When cubic perovskite NbKO$_{3}$ is calculated with PBEsol (remark: without LO-TO splitting), the highest Γ-point phonon frequency is 487 cm-1. In the lab, it shows a highest zone-centre phonon of 826 cm⁻¹ (cubic, 710 K, LO3 mode, IR reflectance).

We ran PBE on niobium aluminum nitride (NbAlN$_{2}$) in #164 (biaxial ε$_{∥}$ = -2.4%, (0001) plane) (remark: without LO-TO splitting) and found that its highest Γ-point phonon frequency is 721 cm-1.

We ran WC on LiNiAl2 in Fm-3m (at 8 GPa) (remark: without LO-TO splitting) and found that its highest Γ-point phonon frequency is 522 cm-1.

We ran PBE on cadmium mercury telluride (CdHg$_{2}$Te$_{3}$) in #5 (remark: without LO-TO splitting) and found that its highest Γ-point phonon frequency is 173 cm-1.

We ran PET-OMAD-S (machine-learned potential) on HfZr$_{2}$CN$_{2}$ in #156 (remark: without LO-TO splitting) and found that its highest Γ-point phonon frequency is 600 cm-1.

When InGaSe2 in P63mc (-1% biaxial strain in the (0001) plane) is calculated with PBE+D3(BJ) (remark: without LO-TO splitting), the highest Γ-point phonon frequency is 274 cm-1.

When TaTiN2 in P4/mmm (+2.4% biaxial strain in the (001) plane, other dimensions held) is calculated with revPBE (remark: without LO-TO splitting), the highest Γ-point phonon frequency is 499 cm-1.

When lead silicide (Pb$_{3}$Si) in #186 is calculated with PBE (remark: without LO-TO splitting), the highest Γ-point phonon frequency is 253 cm-1.

We ran BLYP on calcium bismuth tantalum oxide (Ca$_{2}$BiTaO$_{6}$) in #123 (remark: without LO-TO splitting) and found that its highest Γ-point phonon frequency is 765 cm-1.

When B$_{2}$AlP$_{2}$As in #156 (+2.4% strain applied along the [0001] axis) is calculated with PBE+D3 (remark: without LO-TO splitting), the highest Γ-point phonon frequency is 722 cm-1.

We ran SevenNet-l3i5 (machine-learned potential) on barium titanium tin oxide (Ba$_{2}$TiSnO$_{6}$) in #225 (remark: without LO-TO splitting) and found that its highest Γ-point phonon frequency is 727 cm-1.

We ran PBE on scandium tantalum hydride (ScTaH$_{2}$) in #47 (remark: without LO-TO splitting) and found that its highest Γ-point phonon frequency is 1447 cm-1.

We ran MACE-MPA-0 (machine-learned potential) on magnesium cadmium tin selenide (MgCdSn$_{2}$Se$_{4}$) in #65 (remark: without LO-TO splitting) and found that its highest Γ-point phonon frequency is 187 cm-1.

When Sn3SiO8 in R-3 is calculated with SevenNet-0 (machine-learned potential) (remark: without LO-TO splitting), the highest Γ-point phonon frequency is 700 cm-1.

We ran PBEsol on tantalum oxide (Ta$_{2}$O$_{5}$) in #65 (remark: without LO-TO splitting) and found that its highest Γ-point phonon frequency is 849 cm-1.

We ran MACE-MPA-0+D3(BJ) (machine-learned potential) on YLuAl2O6 in I-42m (remark: without LO-TO splitting) and found that its highest Γ-point phonon frequency is 813 cm-1.

When a two-dimensional crystal of molybdenum sulfide (MoS$_{2}$) (uniaxial ΔL/L$_{0}$ = -0.8% along the in-plane direction orthogonal to a shortest lattice vector) is calculated with PBE (remark: without LO-TO splitting), the highest Γ-point phonon frequency is 460 cm-1.

We ran PBEsol on Cs$_{4}$SeS$_{4}$ in #215 (remark: without LO-TO splitting) and found that its highest Γ-point phonon frequency is 280 cm-1.

We ran PBE on a two-dimensional crystal of GeSSe (in-plane strain: -3%, biaxial) (remark: doubtful: the k-mesh, or the interpolation on it, may be too coarse; without LO-TO splitting) and found that its highest Γ-point phonon frequency is 368 cm-1.

When GeS in #160 is calculated with PBEsol (remark: doubtful; without LO-TO splitting), the highest Γ-point phonon frequency is 139 cm-1.

We ran PBE on cadmium selenide (CdSe) in #225 (+1.2% strain applied along the [111] axis) (remark: without LO-TO splitting) and found that its highest Γ-point phonon frequency is 81 cm-1. As measured, unstrained CdSe (P63mc) has a zone-centre TO phonon of 165 cm⁻¹.

We ran PBEsol on ZnCdSSe in #160 (biaxial ε$_{∥}$ = +1%, (0001) plane) (remark: without LO-TO splitting) and found that its highest Γ-point phonon frequency is 273 cm-1.

When Zr$_{3}$Si$_{3}$N$_{8}$ in #146 is calculated with PET-OMat-S (machine-learned potential) (remark: without LO-TO splitting), the highest Γ-point phonon frequency is 889 cm-1.

We ran SevenNet-0 (machine-learned potential) on YSc2In2N5 in Immm (remark: without LO-TO splitting) and found that its highest Γ-point phonon frequency is 551 cm-1.

We ran PBEsol on TiO$_{2}$-II (+1.6% [001] uniaxial strain, lateral dimensions fixed) (remark: without LO-TO splitting) and found that its highest Γ-point phonon frequency is 789 cm-1. Experimentally, unstrained TiO2 (rutile, P42/mnm) has a highest zone-centre phonon of 826 cm⁻¹ (single crystal, B2g mode).

When ScInO3 in R32 is calculated with r2SCAN (remark: without LO-TO splitting), the highest Γ-point phonon frequency is 627 cm-1.

We ran WC on rock-salt BiLu in #225 (-0.8% strain applied along the [111] axis) (remark: without LO-TO splitting) and found that its highest Γ-point phonon frequency is 123 cm-1.

When GaAl2As3 in P3m1 (+1% biaxial strain in the (0001) plane) is calculated with PBEsol (remark: without LO-TO splitting), the highest Γ-point phonon frequency is 366 cm-1.

We ran SevenNet-l3i5 (machine-learned potential) on yttrium lutetium tantalum oxide (Y$_{5}$LuTa$_{2}$O$_{14}$) in #12 (remark: without LO-TO splitting) and found that its highest Γ-point phonon frequency is 902 cm-1.

When HfSiO$_{4}$ in #187 (under biaxial strain of -4.5% in the (0001) plane, other dimensions fixed) is calculated with PBEsol (remark: without LO-TO splitting), the highest Γ-point phonon frequency is 1339 cm-1. As measured, unstrained HfSiO4 (I41/amd) has a highest zone-centre phonon of 1022 cm⁻¹ (powder, Raman spectroscopy).

When indium sulfide (In$_{2}$S$_{3}$) in #167 is calculated with MACE-MPA-0 (machine-learned potential) (remark: without LO-TO splitting), the highest Γ-point phonon frequency is 311 cm-1. Experimentally, In2S3 (tetragonal defect spinel, I41/amd) has a highest zone-centre phonon of 367 cm⁻¹ (Raman scattering).

We ran PW91 on B$_{2}$AsSb in #156 (biaxial ε$_{∥}$ = -0.8%, (0001) plane) (remark: without LO-TO splitting) and found that its highest Γ-point phonon frequency is 653 cm-1.